{"compound": "B1 lead sulfide", "method": "PBEsol", "melting temperature Tm [K]": 1321, "experiment": "melting point = 1114 °C (cubic, approximate)"}
{"compound": "orthorhombic indium(I) bromide", "space_group": "#63", "system": "pressure: 4.5 GPa", "method": "r2SCAN", "melting temperature Tm [K]": 600.1, "experiment": "InBr (Cmcm) at ambient pressure: melting point = 548 K"}
{"compound": "B1 potassium iodide", "method": "r2SCAN", "melting temperature Tm [K]": 876.3, "Poisson's ratio (Voigt–Reuss–Hill average)": 0.274, "polycrystalline longitudinal elastic wave velocity vl [km/s]": 2.626, "vt (polycrystal) [km/s]": 1.465, "Debye temperature (elastic) [K]": 136.9, "experiment": "melting point = 681 °C (NaCl structure), Poisson's ratio = 0.29 (NaCl structure, polycrystal, 298 K, Voigt-Reuss-Hill average of single-crystal constants, from single-crystal elastic constants), longitudinal speed of sound = 2.498 km/s (rock salt, single crystal, 300 K, Hill average of single-crystal constants, ultrasonic pulse), transverse speed of sound = 1.371 km/s (NaCl structure, polycrystal, derived from elastic constants and density, VRH average), Debye temperature = 130.8 K (NaCl structure, from elastic constants, near 0 K)"}
{"compound": "rock-salt lead telluride", "system": "pressure: 0.5 GPa", "method": "PBEsol", "melting temperature Tm [K]": 1186, "experiment": "PbTe (sodium chloride structure, Fm-3m) at ambient pressure: melting point = 923 °C"}
{"compound": "tetragonal silver gallium telluride", "space_group": "#122", "method": "r2SCAN", "melting temperature Tm [K]": 949.3, "experiment": "melting point = 993 K"}
{"compound": "NaCl-type lithium bromide", "method": "r2SCAN", "melting temperature Tm [K]": 711.0, "experiment": "melting point = 823 K (evaluated literature value)"}
{"compound": "Li2CdSnSe4", "space_group": "I-42m", "method": "PBEsol", "melting temperature Tm [K]": 742.8}
{"compound": "B20 AlPt", "system": "pressure: 2 GPa", "method": "r2SCAN", "melting temperature Tm [K]": 1764, "experiment": "AlPt (P213) at ambient pressure: melting point = 1554 °C"}
{"compound": "zinc-blende cadmium selenide", "method": "r2SCAN", "melting temperature Tm [K]": 1400, "experiment": "CdSe (P63mc): melting point = 1531 K (handbook value)"}
{"compound": "CoB", "space_group": "Pnma", "method": "r2SCAN", "melting temperature Tm [K]": 1878, "experiment": "melting point = 1733 K"}